Computed values

## InCuSeS (C2, No. 5), P1 order with 50% unlike pairs
PET-OMat-S (machine-learned potential) results
transverse speed of sound in a polycrystal: 1.978 km/s
elastic Debye temperature: 230.4 K

## ordered Ti₁.₅Zr₀.₅BiP (P6̄m2, No. 187), P3m1 order with 23% unlike pairs
PET-OMat-S (machine-learned potential) results
elastic Debye temperature: 327.6 K

## W₄VGe₃ (I4/mcm, No. 140)
OFR2 results
density of states within about 0.4 eV of the Fermi level: 0.533 states/eV per atom

## γ-Si₃N₄, +1.6% uniaxial strain along [110]
r2SCAN results
electron effective mass: 0.38 electron masses
measured: Si3N4 (amorphous): electron mass = 0.5 m_e (film, approximate value)

## Bi₅SiS₅ (C2/m, No. 12)
PBEsol results
density of states within about 0.4 eV of the Fermi level: 0.357 states/eV per atom

## ZnLi₃Fe₈Ge₄ (I4/mmm, No. 139)
PBEsol+SOC results
magnetic moment: 0.9 μB per atom

## PdS6Br2 (P-1)
HSE06 results
calculated band gap: 2.0 eV

## HgAt₂ (I4̄2d, No. 122)
r2SCAN results
elastic constant C13: 7.92 GPa
elastic constant C33: 13.55 GPa
elastic constant C44: 7.56 GPa
Poisson's ratio (Hill average): 0.277
longitudinal speed of sound in a polycrystal: 1.397 km/s
transverse speed of sound in a polycrystal: 0.775 km/s

## Ni₂CuTi₅ (P4/mmm, No. 123)
r2SCAN results
density of states within about 0.4 eV of the Fermi level: 1.468 states/eV per atom
energy relative to the I4/mmm order: -0.683 meV/atom

## Cd₂PbS₃ (P3m1, No. 156)
AM05 results
remark: doubtful: it includes the strain energy of another functional's geometry
formation energy: -0.5 eV per atom

## Hg3TeSe2 (Cmc21), -3% uniaxial strain along [001]
Hartree-Fock results
calculated smallest direct gap: 5.734 eV

## PrCoC2 (Cc)
PBEsol results
lattice constant a: 5.235 Å
lattice constant b: 5.228 Å
lattice constant c: 7.294 Å
density: 7.584 g/cm³
mean distance to the nearest neighbour: 1.827 Å
β of the conventional cell: 100.9 °
measured: a = 5.357 Å (neutron diffraction, on the paper's own axes)